Calculated properties

Compound; Symmetry; Case; Theory; Remark; Result; observed
rhombohedral SnCdNa2Cl6; #146; -; PET-MAD-S 1.6 (machine-learned potential); without LO-TO splitting; top zone-centre optical mode 255 1/cm; -
orthorhombic Rh2BaGeP; #42; -; SOGGA; -; volume 19.8 Å3/atom; -
orthorhombic Sn3NiSr; #42; -; r2SCAN meta-GGA; -; volume 24.5 Å3/atom; Sn3NiSr (I4mm): volume = 24.44 Å³/atom (diffraction)
L12 Zn3Mn; #221; -; r2SCAN meta-GGA; not the ground state; volume 13.8 Å3/atom; volume = 14.38 Å³/atom (diffraction)
hexagonal Ti4GeC2P; #187; -; PET-OMAD-S (machine-learned potential); -; lowest optical-branch frequency at the BZ center (negative for an imaginary mode) 114.7 1/cm; -
monoclinic Ge5Si3; #6; (001) in-plane biaxial strain of +3.6%, no out-of-plane cell relaxation; r2SCAN meta-GGA; -; "strain energy 33.73 meV per atom; average of the two in-plane principal stresses (tension taken as positive) 6.369 GPa"; -
Ru2Si; Fm-3m; -; DFT-LDA; -; "average DOS within approximately ±0.2 eV of the Fermi level 1.069 states/eV per atom; average electron speed at the Fermi level 5.129 10⁵ m/s"; -
rhombohedral Lu2C3N6; #167; +1.6% uniaxial deformation along [1-100]; r2SCAN meta-GGA; -; "lowest optical-branch frequency at the BZ center (negative for an imaginary mode) 51.64 1/cm; average high-frequency dielectric constant 3.618; orientationally averaged refractive index in the long-wavelength limit 1.902"; -
hexagonal InN; #187; -; HSE06 hybrid DFT; -; E_form 0.70 eV/atom; InN (P63mc): formation enthalpy = -17 kJ/mol
cubic Cu4IrHf; #216; -; SCAN; -; E_form -0.31 eV/atom; -
trigonal ZrSiC2; #156; under 2.5 GPa; DSH; -; calculated smallest direct gap 1.388 eV; -
tetragonal SnAuNiPd; #119; -; DFT (PBEsol); -; incompressibility 169 GPa; -